Q: What does GGA-PBEsol give for HfTa$_2$CN$_2$ (P3m1, #156)?
A: The energy of formation is -1.16 eV per atom.

Q: What does GGA-PBEsol give for TiZrN2 (P-6m2)?
A: The energy of formation is -1.80 eV per atom.

Task: estimate the GGA-PBEsol result for chalcopyrite AgInSe$_2$.
Answer: energy of formation -0.37 eV per atom
As measured, AgInSe2 (I-42d) has a formation enthalpy of -241.8 kJ/mol.

Q: What does GGA-PBEsol give for the calcium aluminum carbide CaAl$_2$C$_2$ (P$\bar{3}$m1, #164)?
A: The energy of formation is -0.26 eV per atom.

Task: estimate the PET-OMAD-S (machine-learned potential) result for InAlN2 (P3m1).
Answer: energy of formation -0.65 eV per atom

Task: estimate the PET-OMAD-S (machine-learned potential) result for WV2Ru (Fm-3m).
Answer: energy of formation -0.21 eV per atom

Task: estimate the LAK result for PbSe2 (P42/mnm) (remark: doubtful: it includes the strain energy of another functional's geometry).
Answer: energy of formation 0.10 eV per atom

Task: estimate the r²SCAN result for Li$_3$Cu intermetallic (Pm$\bar{3}$m, #221).
Answer: energy of formation 0.08 eV per atom

Q: What does r²SCAN give for the titanium zirconium nitride TiZr$_2$N$_3$ (I4/mmm, #139)?
A: The energy of formation is -1.89 eV per atom.

Q: What does PET-OMAD-S (machine-learned potential) give for W2Ge3 (I4/mmm)?
A: The energy of formation is 0.13 eV per atom.

Q: What does GGA-PBEsol give for fluorite-type PtAl$_2$?
A: The energy of formation is -0.87 eV per atom.
As measured, it has a formation enthalpy of -252 kJ/mol (quoted from the de Boer and Pretorius compilations).

Q: What does GGA-PBE give for the tantalum vanadium carbide TaVC$_2$ (R3m, #160) (remark: doubtful: it includes the strain energy of another functional's geometry)?
A: The energy of formation is 0.00 eV per atom.